{"formula": "Ta2Al3", "sg": "P4/m", "case": "in the unit cell of Ta2Ga3", "xc": "DFT (PBEsol)", "mean distance to the nearest neighbour [Å]": 2.706, "mean distance from the Al site to its 12 nearest neighbours [Å]": 2.820}
{"formula": "Ag5CuGe2", "sg": "Pm", "xc": "DFT (PBEsol)", "mean distance from the Ge site to its 12 nearest neighbours [Å]": 2.833}
{"formula": "GaS", "case": "isolated sheet", "xc": "DFT (PBE)", "mean distance to the nearest neighbour [Å]": 2.359, "height between the outermost atoms [Å]": 4.647, "lattice constant a [Å]": 3.627, "mean distance from the S site to its 3 nearest neighbours [Å]": 2.359}
{"formula": "Ru2N", "sg": "R-3m", "xc": "DFT (r2SCAN)", "volume [Å³ per atom]": 11.0}
{"formula": "Zn5S2Se3", "sg": "I-4m2", "xc": "WC", "mean electron effective mass [electron masses]": 0.11}
{"formula": "NaBiTi2O6", "sg": "I-42m", "xc": "SevenNet-0 (machine-learned potential)", "formation energy [eV per atom]": -2.44}
{"formula": "NbP", "sg": "I41md", "xc": "DFT (PBE)", "lowest optical phonon at the zone centre (negative if imaginary) [cm⁻¹]": 181.9}
{"formula": "Pt2Mo-type VNi2", "sg": "Immm", "case": "-3% uniaxial deformation along [010]", "experimental value": "VNi2 (Immm): a = 2.559, b = 3.549, c = 7.641 Å (diffraction, on the paper's own axes)", "xc": "DFT (PBEsol)", "lattice constant a [Å]": 2.534, "lattice constant b [Å]": 3.417, "lattice constant c [Å]": 7.581, "density [g/cm³]": 8.516, "mean distance to the nearest neighbour [Å]": 2.473, "shortest distance from Ni to its first shell of neighbours [Å]": 2.472}
{"formula": "TiW", "sg": "P4/mmm", "xc": "DFT (r2SCAN)", "density of states within about 0.2 eV of the Fermi level [states/eV per atom]": 0.861, "mean Fermi velocity [10⁵ m/s]": 5.092, "spin polarisation near the Fermi level [%]": 2.32, "largest spin moment on one atom [μB]": 0.517}
{"formula": "InBr3", "case": "isolated sheet", "xc": "rSCAN", "electron affinity [eV]": 4.21}
{"formula": "WCrAl10", "sg": "P312", "xc": "DFT (LDA)", "volume [Å³ per atom]": 14.4}
{"formula": "MnFe4Pt5", "sg": "P2/m", "xc": "r2SCAN+rVV10", "remark": "not the ground state", "density of states within about 0.2 eV of the Fermi level [states/eV per atom]": 0.578, "spin polarisation near the Fermi level [%]": -46.52, "largest spin moment on one atom [μB]": 3.867}
{"formula": "In6PAs3Sb2", "sg": "P3m1", "case": "+2.4% biaxial strain in the (0001) plane", "xc": "DFT (r2SCAN)", "volume [Å³ per atom]": 24.8}
{"formula": "ZrRuN2", "sg": "R-3m", "case": "-1.5% uniaxial deformation along [11-20]", "xc": "optB88-vdW", "calculated band gap [eV]": 0.33}
{"formula": "MgO", "sg": "Fm-3m", "experimental value": "band gap 7.8 eV", "xc": "GW (G0W0 from PBE)", "calculated band gap [eV]": 7.64}
{"formula": "Sc5InN6", "sg": "P2/m", "case": "+2.4% biaxial (001) strain at constant perpendicular cell length", "xc": "DFT (r2SCAN)", "calculated smallest direct gap [eV]": 0.863}